Simulation summary

At the HISS level, Mg2Au2Ag (P4/mbm) shows a density of states within about 0.2 eV of the Fermi level of 0.268 states/eV per atom.

According to r2SCAN, YPd3Au4 (100) (I4/mmm) (8.1 Å film) has a mean distance to the nearest neighbour of 2.809 Å, a distance between the film's outermost nuclei of 6.380 Å and a shortest distance between two atoms of 2.763 Å.

According to vdW-DF2, substitutional lead on the titanium site (site 1 of 6) in Ti6V2CN3 (Cm) (1 in 18) has a density of states within about 0.4 eV of the Fermi level of 0.707 states/eV per atom.

According to r2SCAN, NbPd2 (110) (I4/mmm) (11.8 Å film) has a surface energy of 1.84 J/m2.

At the r2SCAN level, a (11-20) slab of Ti6GaN (about 12 Å thick (on the ordered crystal's own axes), with Hf for the outermost Ti) shows a work function of 3.58 eV.

At the SCAN+rVV10 level, ordered ScP0.5As0.5 (11-20) (R-3m) (5.6 Å film) shows a density of states within about 0.2 eV of the Fermi level of 0.357 states/eV per atom.

According to r2SCAN, the (010) surface of Bi5Sb7 (Cm) (19.9 Å film) has a calculated smallest direct gap of 0.467 eV.

According to mBJ, ordered RbMg0.5Zn0.5AuTe2 (C222) has a mean electron effective mass of 0.38 m_e.

At the LDA level, PdAuCu2Sn2 (Imma) (remark: doubtful: it includes the strain energy of another functional's geometry) shows a formation energy of -0.16 eV/atom.

According to SCAN, A15 V3Si (Pm-3n) has a density of states within about 0.4 eV of the Fermi level of 1.184 states/eV per atom.

According to HSE12, a (001) slab of Ba4PbAt4 (about 11 Å thick (on the ordered crystal's own axes)) has an electron affinity of 2.44 eV.

According to DD-RSH-CAM, substitutional phosphorus on the oxygen site (site 1 of 3) in WAlO4 (C2/m) (12.5% P) (remark: doubtful) has a calculated widest gap near the Fermi level of 1.457 eV.

At the r2SCAN level, Mg4IrCu (110) (P4/mmm) (9.1 Å film) shows a surface energy of 1.31 J/m2.

According to MACE-MPA-0 (machine-learned potential), Zr4Pd3PtGe4 (Pm) has a bulk modulus of 156 GPa.

According to r2SCAN, a neutral magnesium vacancy defect (next to 12 Co and 4 Mg) in Mg3HfCo8 (P3m1) (36-atom cell) has a density of states within about 0.4 eV of the Fermi level of 0.793 states/eV per atom, a spin polarisation near the Fermi level of -54.81 % and a largest spin moment on one atom of 1.881 μB.

According to GW (G₀W₀@r2SCAN), an ultrathin sheet of ordered GaTe0.5Se0.5 (P6_3mc) (3 layers) has a calculated smallest direct gap of 1.859 eV. In experiments on GaTe0.5Se0.5 (alloy, monoclinic, C2/m), the band gap is 1.8 eV (nanostructure, photoluminescence).